Computed values

## AlGaSb2 (P3m1, no. 156)
r2SCAN+rVV10 results
r2SCAN Boltzmann-transport lattice thermal conductivity κ_l along the best-conducting direction at 300 K: 29.85 W/mK

## Bi2Nb3Te5 (R3m)
r2SCAN+rVV10 results
r2SCAN Boltzmann-transport lattice thermal conductivity κ_l along the best-conducting direction at 300 K: 6.75 W/mK

## Cu9Be4AuSi4B2S20 (I-4)
r2SCAN results
r2SCAN Boltzmann-transport lattice thermal conductivity κ_l along the best-conducting direction at 300 K: 1.26 W/mK

## Ag2CdSnTe4 (I-4), temperature: 300
r2SCAN results
r2SCAN Boltzmann-transport lattice thermal conductivity κ_l along the best-conducting direction at 300 K: 1.49 W/mK
average LTC at 300 K excluding isotope scattering, from r2SCAN Boltzmann transport calculations: 1.44 W/mK
four-phonon scattering fraction for heat-carrying modes at 300 K from the Boltzmann transport equation with r2SCAN: 28.8 %
r2SCAN BTE mean free path Λ_50 at 50% thermal conductivity accumulation at 300 K: 104.9 nm
a-axis lattice thermal conductivity at 300 K (r2SCAN, phonon BTE): 1.42 W/mK
r2SCAN lattice thermal conductivity κ_L in the b direction at 300 K from the phonon Boltzmann equation: 1.42 W/mK

## V2Ta2Mg2O9 (P-3c1, no. 165), temperature: 300
r2SCAN results
remark: without scattering by spins
r2SCAN Boltzmann-transport lattice thermal conductivity κ_l along the best-conducting direction at 300 K: 9.13 W/mK
average LTC at 300 K excluding isotope scattering, from r2SCAN Boltzmann transport calculations: 9.10 W/mK
a-axis lattice thermal conductivity at 300 K (r2SCAN, phonon BTE): 9.13 W/mK
r2SCAN lattice thermal conductivity κ_L in the b direction at 300 K from the phonon Boltzmann equation: 9.13 W/mK
lattice thermal conductivity κ_L in the c direction at 300 K from the phonon BTE with the r2SCAN functional: 8.91 W/mK

## CdMg3Po4 (P-43m, no. 215), temperature: 300
r2SCAN+rVV10 results
r2SCAN Boltzmann-transport lattice thermal conductivity κ_l along the best-conducting direction at 300 K: 3.43 W/mK
average LTC at 300 K excluding isotope scattering, from r2SCAN Boltzmann transport calculations: 3.44 W/mK
4-phonon to total scattering rate ratio τ_4ph⁻¹/τ_tot⁻¹ for heat-carrying modes at 300 K (r2SCAN with dispersion correction): 28 %
r2SCAN BTE mean free path Λ_50 at 50% thermal conductivity accumulation at 300 K: 123.7 nm
a-axis lattice thermal conductivity at 300 K (r2SCAN, phonon BTE): 3.43 W/mK
r2SCAN lattice thermal conductivity κ_L in the b direction at 300 K from the phonon Boltzmann equation: 3.43 W/mK

## ZnSr2As2 (Ibam, no. 72), temperature: 300
r2SCAN+rVV10 results
r2SCAN Boltzmann-transport lattice thermal conductivity κ_l along the best-conducting direction at 300 K: 2.49 W/mK
average LTC at 300 K excluding isotope scattering, from r2SCAN Boltzmann transport calculations: 2.21 W/mK
four-phonon scattering fraction for heat-carrying modes at 300 K from the Boltzmann transport equation with r2SCAN: 6.4 %
r2SCAN BTE mean free path Λ_50 at 50% thermal conductivity accumulation at 300 K: 20.2 nm
a-axis lattice thermal conductivity at 300 K (r2SCAN, phonon BTE): 2.18 W/mK
r2SCAN lattice thermal conductivity κ_L in the b direction at 300 K from the phonon Boltzmann equation: 1.95 W/mK

## MgSrO2 (Pnma, no. 62)
r2SCAN results
r2SCAN Boltzmann-transport lattice thermal conductivity κ_l along the best-conducting direction at 300 K: 9.31 W/mK

## zinc-blende GaSb, temperature: 300
r2SCAN+rVV10 results
r2SCAN Boltzmann-transport lattice thermal conductivity κ_l along the best-conducting direction at 300 K: 37.87 W/mK
average LTC at 300 K excluding isotope scattering, from r2SCAN Boltzmann transport calculations: 38.84 W/mK
four-phonon scattering fraction for heat-carrying modes at 300 K from the Boltzmann transport equation with r2SCAN: 21.9 %
r2SCAN BTE mean free path Λ_50 at 50% thermal conductivity accumulation at 300 K: 450.5 nm
a-axis lattice thermal conductivity at 300 K (r2SCAN, phonon BTE): 37.87 W/mK
r2SCAN lattice thermal conductivity κ_L in the b direction at 300 K from the phonon Boltzmann equation: 37.87 W/mK
observed: thermal conductivity 0.35 W/(cm K), or 35 W/(m K) (cubic, 298 K)

## skippenite (Bi2TeSe2) (R-3m)
r2SCAN+rVV10 results
r2SCAN Boltzmann-transport lattice thermal conductivity κ_l along the best-conducting direction at 300 K: 2.17 W/mK

## ZnAl2GeN4 (I-42m), temperature: 300
r2SCAN results
r2SCAN Boltzmann-transport lattice thermal conductivity κ_l along the best-conducting direction at 300 K: 81.30 W/mK
average LTC at 300 K excluding isotope scattering, from r2SCAN Boltzmann transport calculations: 86.60 W/mK
four-phonon scattering fraction for heat-carrying modes at 300 K from the Boltzmann transport equation with r2SCAN: 2.6 %
r2SCAN BTE mean free path Λ_50 at 50% thermal conductivity accumulation at 300 K: 327.6 nm
a-axis lattice thermal conductivity at 300 K (r2SCAN, phonon BTE): 81.30 W/mK
r2SCAN lattice thermal conductivity κ_L in the b direction at 300 K from the phonon Boltzmann equation: 81.30 W/mK

## AlCl3 (R-3c, no. 167), temperature: 300
r2SCAN results
r2SCAN Boltzmann-transport lattice thermal conductivity κ_l along the best-conducting direction at 300 K: 6.15 W/mK
average LTC at 300 K excluding isotope scattering, from r2SCAN Boltzmann transport calculations: 4.65 W/mK
four-phonon scattering fraction for heat-carrying modes at 300 K from the Boltzmann transport equation with r2SCAN: 4.9 %
r2SCAN BTE mean free path Λ_50 at 50% thermal conductivity accumulation at 300 K: 16.1 nm
a-axis lattice thermal conductivity at 300 K (r2SCAN, phonon BTE): 3.81 W/mK
r2SCAN lattice thermal conductivity κ_L in the b direction at 300 K from the phonon Boltzmann equation: 3.81 W/mK

## TiSi2O6 (C2/c, no. 15)
r2SCAN results
r2SCAN Boltzmann-transport lattice thermal conductivity κ_l along the best-conducting direction at 300 K: 14.14 W/mK

## Zn2MgS3 (I-4m2, no. 119), temperature: 300
r2SCAN+rVV10 results
r2SCAN Boltzmann-transport lattice thermal conductivity κ_l along the best-conducting direction at 300 K: 18.78 W/mK
average LTC at 300 K excluding isotope scattering, from r2SCAN Boltzmann transport calculations: 17.51 W/mK
four-phonon scattering fraction for heat-carrying modes at 300 K from the Boltzmann transport equation with r2SCAN: 10.2 %
r2SCAN BTE mean free path Λ_50 at 50% thermal conductivity accumulation at 300 K: 217.4 nm
a-axis lattice thermal conductivity at 300 K (r2SCAN, phonon BTE): 18.78 W/mK
r2SCAN lattice thermal conductivity κ_L in the b direction at 300 K from the phonon Boltzmann equation: 18.78 W/mK

## AgIn5Te8 (P-42m)
r2SCAN+rVV10 results
r2SCAN Boltzmann-transport lattice thermal conductivity κ_l along the best-conducting direction at 300 K: 2.19 W/mK

## wurtzite-derived ZnSiN2, temperature: 300, grain: 20
r2SCAN results
r2SCAN Boltzmann-transport lattice thermal conductivity κ_l along the best-conducting direction at 300 K: 60.21 W/mK
average LTC at 300 K excluding isotope scattering, from r2SCAN Boltzmann transport calculations: 57.55 W/mK
four-phonon scattering fraction for heat-carrying modes at 300 K from the Boltzmann transport equation with r2SCAN: 3.8 %
r2SCAN BTE mean free path Λ_50 at 50% thermal conductivity accumulation at 300 K: 728.8 nm
a-axis lattice thermal conductivity at 300 K (r2SCAN, phonon BTE): 50.95 W/mK
r2SCAN lattice thermal conductivity κ_L in the b direction at 300 K from the phonon Boltzmann equation: 55.82 W/mK

## IrAsS (Pca21, no. 29), temperature: 300
r2SCAN+rVV10 results
r2SCAN Boltzmann-transport lattice thermal conductivity κ_l along the best-conducting direction at 300 K: 40.67 W/mK
average LTC at 300 K excluding isotope scattering, from r2SCAN Boltzmann transport calculations: 39.25 W/mK
four-phonon scattering fraction for heat-carrying modes at 300 K from the Boltzmann transport equation with r2SCAN: 2.1 %
r2SCAN BTE mean free path Λ_50 at 50% thermal conductivity accumulation at 300 K: 213.4 nm
a-axis lattice thermal conductivity at 300 K (r2SCAN, phonon BTE): 39.14 W/mK
r2SCAN lattice thermal conductivity κ_L in the b direction at 300 K from the phonon Boltzmann equation: 36.65 W/mK

## WSeS (P-6m2), temperature: 300
r2SCAN+rVV10 results
r2SCAN Boltzmann-transport lattice thermal conductivity κ_l along the best-conducting direction at 300 K: 108.07 W/mK
average LTC at 300 K excluding isotope scattering, from r2SCAN Boltzmann transport calculations: 88.76 W/mK
four-phonon scattering fraction for heat-carrying modes at 300 K from the Boltzmann transport equation with r2SCAN: 3.8 %
r2SCAN BTE mean free path Λ_50 at 50% thermal conductivity accumulation at 300 K: 287.7 nm
a-axis lattice thermal conductivity at 300 K (r2SCAN, phonon BTE): 108.07 W/mK
r2SCAN lattice thermal conductivity κ_L in the b direction at 300 K from the phonon Boltzmann equation: 108.07 W/mK

## ZrBiSrCs3Te3 (P21/c, no. 14), temperature: 300
r2SCAN results
r2SCAN Boltzmann-transport lattice thermal conductivity κ_l along the best-conducting direction at 300 K: 0.20 W/mK
average LTC at 300 K excluding isotope scattering, from r2SCAN Boltzmann transport calculations: 0.19 W/mK
four-phonon scattering fraction for heat-carrying modes at 300 K from the Boltzmann transport equation with r2SCAN: 17.6 %
r2SCAN BTE mean free path Λ_50 at 50% thermal conductivity accumulation at 300 K: 3.2 nm
a-axis lattice thermal conductivity at 300 K (r2SCAN, phonon BTE): 0.19 W/mK
r2SCAN lattice thermal conductivity κ_L in the b direction at 300 K from the phonon Boltzmann equation: 0.20 W/mK

## GaHg2MgCuTe5 (C2, no. 5), temperature: 300
r2SCAN results
r2SCAN Boltzmann-transport lattice thermal conductivity κ_l along the best-conducting direction at 300 K: 0.85 W/mK
average LTC at 300 K excluding isotope scattering, from r2SCAN Boltzmann transport calculations: 0.67 W/mK
four-phonon scattering fraction for heat-carrying modes at 300 K from the Boltzmann transport equation with r2SCAN: 36.4 %
r2SCAN BTE mean free path Λ_50 at 50% thermal conductivity accumulation at 300 K: 6.8 nm
a-axis lattice thermal conductivity at 300 K (r2SCAN, phonon BTE): 0.78 W/mK
r2SCAN lattice thermal conductivity κ_L in the b direction at 300 K from the phonon Boltzmann equation: 0.34 W/mK

## PdTl2As4Se8 (P-1, no. 2), temperature: 300
r2SCAN+rVV10 results
r2SCAN Boltzmann-transport lattice thermal conductivity κ_l along the best-conducting direction at 300 K: 0.55 W/mK
average LTC at 300 K excluding isotope scattering, from r2SCAN Boltzmann transport calculations: 0.39 W/mK
four-phonon scattering fraction for heat-carrying modes at 300 K from the Boltzmann transport equation with r2SCAN: 17.2 %
r2SCAN BTE mean free path Λ_50 at 50% thermal conductivity accumulation at 300 K: 6.1 nm
a-axis lattice thermal conductivity at 300 K (r2SCAN, phonon BTE): 0.55 W/mK
r2SCAN lattice thermal conductivity κ_L in the b direction at 300 K from the phonon Boltzmann equation: 0.32 W/mK

## Tb4Ga2O9 (P21/c)
r2SCAN results
r2SCAN Boltzmann-transport lattice thermal conductivity κ_l along the best-conducting direction at 300 K: 2.89 W/mK

## VMgS2 (R-3m, no. 166), temperature: 300
r2SCAN+rVV10 results
remark: without scattering by spins
r2SCAN Boltzmann-transport lattice thermal conductivity κ_l along the best-conducting direction at 300 K: 12.40 W/mK
average LTC at 300 K excluding isotope scattering, from r2SCAN Boltzmann transport calculations: 12.67 W/mK
a-axis lattice thermal conductivity at 300 K (r2SCAN, phonon BTE): 12.40 W/mK
r2SCAN lattice thermal conductivity κ_L in the b direction at 300 K from the phonon Boltzmann equation: 12.40 W/mK
lattice thermal conductivity κ_L in the c direction at 300 K from the phonon BTE with the r2SCAN functional: 12.24 W/mK

## zircon-type HfSiO4, temperature: 300
r2SCAN results
r2SCAN Boltzmann-transport lattice thermal conductivity κ_l along the best-conducting direction at 300 K: 22.13 W/mK
average LTC at 300 K excluding isotope scattering, from r2SCAN Boltzmann transport calculations: 20.44 W/mK
four-phonon scattering fraction for heat-carrying modes at 300 K from the Boltzmann transport equation with r2SCAN: 3.3 %
r2SCAN BTE mean free path Λ_50 at 50% thermal conductivity accumulation at 300 K: 89.0 nm
a-axis lattice thermal conductivity at 300 K (r2SCAN, phonon BTE): 19.39 W/mK
r2SCAN lattice thermal conductivity κ_L in the b direction at 300 K from the phonon Boltzmann equation: 19.39 W/mK
observed: thermal conductivity 11 W/(m K) (polycrystal, 295 K)

## Cs4BeBiSb (R3m), temperature: 300
r2SCAN+rVV10 results
r2SCAN Boltzmann-transport lattice thermal conductivity κ_l along the best-conducting direction at 300 K: 0.47 W/mK
average LTC at 300 K excluding isotope scattering, from r2SCAN Boltzmann transport calculations: 0.47 W/mK
four-phonon scattering fraction for heat-carrying modes at 300 K from the Boltzmann transport equation with r2SCAN: 16.3 %
r2SCAN BTE mean free path Λ_50 at 50% thermal conductivity accumulation at 300 K: 14.1 nm
a-axis lattice thermal conductivity at 300 K (r2SCAN, phonon BTE): 0.47 W/mK
r2SCAN lattice thermal conductivity κ_L in the b direction at 300 K from the phonon Boltzmann equation: 0.47 W/mK

## triclinic WO3 (P-1, no. 2)
r2SCAN results
r2SCAN Boltzmann-transport lattice thermal conductivity κ_l along the best-conducting direction at 300 K: 8.77 W/mK

## ThSrAs2 (Fd-3m, no. 227), temperature: 300, grain: 50
r2SCAN+rVV10 results
r2SCAN Boltzmann-transport lattice thermal conductivity κ_l along the best-conducting direction at 300 K: 6.65 W/mK
average LTC at 300 K excluding isotope scattering, from r2SCAN Boltzmann transport calculations: 6.70 W/mK
four-phonon scattering fraction for heat-carrying modes at 300 K from the Boltzmann transport equation with r2SCAN: 6.8 %
r2SCAN BTE mean free path Λ_50 at 50% thermal conductivity accumulation at 300 K: 67.4 nm
a-axis lattice thermal conductivity at 300 K (r2SCAN, phonon BTE): 6.65 W/mK
r2SCAN lattice thermal conductivity κ_L in the b direction at 300 K from the phonon Boltzmann equation: 6.65 W/mK

## Be7ZnCd2Te10 (P-4m2, no. 115), temperature: 300
r2SCAN+rVV10 results
r2SCAN Boltzmann-transport lattice thermal conductivity κ_l along the best-conducting direction at 300 K: 10.58 W/mK
average LTC at 300 K excluding isotope scattering, from r2SCAN Boltzmann transport calculations: 9.06 W/mK
four-phonon scattering fraction for heat-carrying modes at 300 K from the Boltzmann transport equation with r2SCAN: 12.6 %
r2SCAN BTE mean free path Λ_50 at 50% thermal conductivity accumulation at 300 K: 43.6 nm
a-axis lattice thermal conductivity at 300 K (r2SCAN, phonon BTE): 10.58 W/mK
r2SCAN lattice thermal conductivity κ_L in the b direction at 300 K from the phonon Boltzmann equation: 10.58 W/mK

## InNaSb2 (P-421m, no. 113), temperature: 300
r2SCAN+rVV10 results
r2SCAN Boltzmann-transport lattice thermal conductivity κ_l along the best-conducting direction at 300 K: 1.67 W/mK
average LTC at 300 K excluding isotope scattering, from r2SCAN Boltzmann transport calculations: 1.30 W/mK
four-phonon scattering fraction for heat-carrying modes at 300 K from the Boltzmann transport equation with r2SCAN: 11.6 %
r2SCAN BTE mean free path Λ_50 at 50% thermal conductivity accumulation at 300 K: 28.2 nm
a-axis lattice thermal conductivity at 300 K (r2SCAN, phonon BTE): 1.67 W/mK
r2SCAN lattice thermal conductivity κ_L in the b direction at 300 K from the phonon Boltzmann equation: 1.67 W/mK

## LaSbSiO6 (P312, no. 149), temperature: 300, grain: 20
r2SCAN results
r2SCAN Boltzmann-transport lattice thermal conductivity κ_l along the best-conducting direction at 300 K: 10.18 W/mK
average LTC at 300 K excluding isotope scattering, from r2SCAN Boltzmann transport calculations: 9.48 W/mK
four-phonon scattering fraction for heat-carrying modes at 300 K from the Boltzmann transport equation with r2SCAN: 4.0 %
r2SCAN BTE mean free path Λ_50 at 50% thermal conductivity accumulation at 300 K: 32.5 nm
a-axis lattice thermal conductivity at 300 K (r2SCAN, phonon BTE): 10.18 W/mK
r2SCAN lattice thermal conductivity κ_L in the b direction at 300 K from the phonon Boltzmann equation: 10.18 W/mK

## orthorhombic ZnGeN2 (Pna21), temperature: 300
r2SCAN results
r2SCAN Boltzmann-transport lattice thermal conductivity κ_l along the best-conducting direction at 300 K: 67.84 W/mK
average LTC at 300 K excluding isotope scattering, from r2SCAN Boltzmann transport calculations: 69.48 W/mK
four-phonon scattering fraction for heat-carrying modes at 300 K from the Boltzmann transport equation with r2SCAN: 3.8 %
r2SCAN BTE mean free path Λ_50 at 50% thermal conductivity accumulation at 300 K: 460.4 nm
a-axis lattice thermal conductivity at 300 K (r2SCAN, phonon BTE): 62.44 W/mK
r2SCAN lattice thermal conductivity κ_L in the b direction at 300 K from the phonon Boltzmann equation: 62.99 W/mK

## AlBO3 (P6322), temperature: 300, grain: 20
r2SCAN results
r2SCAN Boltzmann-transport lattice thermal conductivity κ_l along the best-conducting direction at 300 K: 31.04 W/mK
average LTC at 300 K excluding isotope scattering, from r2SCAN Boltzmann transport calculations: 30.52 W/mK
four-phonon scattering fraction for heat-carrying modes at 300 K from the Boltzmann transport equation with r2SCAN: 3.2 %
r2SCAN BTE mean free path Λ_50 at 50% thermal conductivity accumulation at 300 K: 34.4 nm
a-axis lattice thermal conductivity at 300 K (r2SCAN, phonon BTE): 29.65 W/mK
r2SCAN lattice thermal conductivity κ_L in the b direction at 300 K from the phonon Boltzmann equation: 29.65 W/mK